Computed values

Compound  Symmetry  Case  Functional  Result  experimental value
BN  F-43m  pressure: 8 GPa  PBE  volume per atom 6 A^3/atom  BN (F-43m) at ambient pressure: volume 5.91 Å³/atom (diffraction)
CdGeLu  P63/mmc  lattice fixed to that of LuAuGe  PBEsol  theoretical band gap 0.0 eV  -